Computed values

| crystal | symmetry | theory | result | experimental value |
|---|---|---|---|---|
| Cr2TiV2O10 | P-1, triclinic | r2SCAN+U | V/N 11.7 Å³ per atom | - |
| MnAg4 | I4/m | r²SCAN | total magnetic moment per atom 0.87 Bohr magnetons per atom | - |
| Zn2SnSb2I2 | P-4m2 | r2SCAN+rVV10 | K0 24 GPa | - |
| TaS3 | P2_1/m, monoclinic | r2SCAN, from the optical spectrum | Drude plasma energy ħω_p 5.23 eV | - |
| Cs4GeSe4 | P-43n, cubic | r2SCAN+rVV10 | V/N 40.0 Å³ per atom | - |
| LiAgTe6 | P1, triclinic | r2SCAN+rVV10 | modulus of rigidity (G) 15 GPa; tensile modulus 37 GPa | - |
| BaLaY3Si3O13 | P-3, trigonal | r²SCAN | modulus of rigidity (G) 63 GPa; tensile modulus 164 GPa | - |
| chalcopyrite MgSiN2 | - | r2SCANh | calculated Eg 4.77 eV | MgSiN2 (wurtzite-type superstructure, orthorhombic, Pna21): band gap = 5.6 eV (powder, X-ray absorption and emission spectroscopy) |